DFT results

r2SCAN predicts that VPt$_{6}$Ga [P4/mmm, no. 123] has a shear modulus G of 89.3 GPa, an E of 239 GPa, a Poisson's ratio ν of 0.34, a theoretical density of 18 g/cm^3, a B of 246 GPa and an elastic anisotropy index Aᵁ of 0.13.

In experiments on ScSb (Fm-3m), the volume is 24.87 Å³/atom (diffraction). r2SCAN predicts that B2 scandium antimonide has a mean atomic volume of 23.7 A^3/atom.

r2SCAN gives PdGaAl$_{4}$ [I4$_{1}$/amd, no. 141] an Im ε$_{inter}$ at ħω = 0.5 eV of 42, an Im ε$_{inter}$ at ħω = 0.75 eV of 26, an Im ε$_{inter}$ at ħω = 1 eV of 14, an Im ε$_{inter}$ at ħω = 1.25 eV of 12, an Im ε$_{inter}$ at ħω = 1.5 eV of 12 and an Im ε$_{inter}$ at ħω = 2 eV of 19.

r2SCAN+rVV10 shifted to the HSE06 gap predicts that RaAt$_{2}$ [Fm$\bar{3}$m, no. 225] has a threshold energy for direct absorption of 10 per micrometer of 4.42 eV, a direct optical absorption coefficient α at λ = 589 nm of 0.00 per μm and an ideal solar cell efficiency for a 0.5 μm thick absorber with direct absorption only of 0.3 %.